Computed values

Task: estimate the PBEsol result for SrFe2P4O14 [P-1] (+1.5% biaxial strain in the (001) plane) (remark: not the ground state).
Answer: lattice parameter a 4.890 Å, length of lattice vector b 7.253 Å, cell length c 7.763 Å, theoretical density 3.461 g/cm3, mean NN distance 1.622 Å and shortest Fe nearest-neighbour distance 1.943 Å
Measurements on SrFe2P4O14 (P-1) find a = 4.795, b = 7.108, c = 7.83 Å (diffraction, on the paper's own axes).

Task: estimate the LDA result for a two-dimensional crystal of MoSeTe (biaxially strained in plane by -2.4%) (remark: doubtful).
Answer: electron affinity χ 4.4 eV

Q: What does MACE-MPA-0 (machine-learned potential) give for C40 VSi2 [P6422]?
A: The mean atomic volume is 13 Å3/atom.
In experiments on VSi2 (P6422), the volume is 12.82 Å³/atom (diffraction).

Task: estimate the RPBE result for cubic KCaZrBiO6 [F-43m] (remark: doubtful: it includes the strain energy of another functional's geometry).
Answer: formation energy from the elements -2.0 eV atom⁻¹

Q: What does HSEsol give for LiNiP2O7 [C2] (-1.6% biaxial strain in the (100) plane)?
A: The theoretical VBM–CBM gap is 1.7 eV.

Task: estimate the PBEsol result for tetragonal LaMn2Si2 [I4/mmm] (+3% equibiaxial strain in (001)).
Answer: lattice parameter a 4.085 Å, cell length c 10.18 Å, theoretical density 5.961 g/cm3, mean NN distance 2.539 Å, shortest La nearest-neighbour distance 3.178 Å and distance from La to its farthest first-shell neighbor 3.264 Å
In experiments on unstrained LaMn2Si2 (I4/mmm), a = 4.116, c = 10.615 Å (295 K, powder X-ray diffraction).

Q: What does mBJ give for Zn5S4Se [I-4m2] (-2.4% biaxial strain in the (001) plane) (remark: doubtful)?
A: The hole effective mass (harmonic mean over directions) is 0.570 mₑ.

Q: What does GLLB-SC give for 8H-ZnS [P63mc]?
A: The electron effective mass m* is 0.21 mₑ.
In experiments on ZnS (phase not stated), the electron mass is 0.28 m_e (at Γ).

Task: estimate the PBEsol result for triclinic BPO4 [P1] (-2% equibiaxial strain in (001)).
Answer: mean atomic volume 10 Å3/atom
When unstrained BPO4 (P3121) is measured, the volume is 9.48 Å³/atom (diffraction).

Q: What does PBEsol give for monoclinic HfZrTi2O8 [Pm] (+2% uniaxial strain parallel to [001])?
A: The ΔE vs. the undeformed cell is 0.926 meV atom⁻¹ and the tension-positive uniaxial stress is 0.853 GPa.

Q: What does SevenNet-0 (machine-learned potential) give for tetragonal Nb2Se5 [I4/mmm] (pressurized to 3 GPa)?
A: The mean atomic volume is 38 Å3/atom.

Q: What does Stillinger-Weber (force field) give for rhombohedral CdZnSeTe [R3m]?
A: The mean atomic volume is 28 Å3/atom.

Task: estimate the PBE result for orthorhombic SrAu2ZrSe4 [Imm2].
Answer: mean atomic volume 28 Å3/atom

Q: What does PET-MAD-S 1.6 (machine-learned potential) give for tetragonal Nb2CN [P4/nmm] (+4.5% axial strain along [001] at fixed cross-section)?
A: The ΔE vs. the undeformed cell is 29.90 meV atom⁻¹ and the tension-positive uniaxial stress is 17.07 GPa.

Task: estimate the HSE06@PBE result for a sheet of W2Mo2S5Se3.
Answer: theoretical Eg (direct) 2.121 eV

Q: What does PBE give for rhombohedral PbTi2ZrO6 [R32]?
A: The density of states within about 0.2 eV of the Fermi energy is 0.460 states/eV per atom, the DOS spin polarization near EF is 69.89 % and the largest local spin magnetic moment μ_spin is 0.720 μ_B.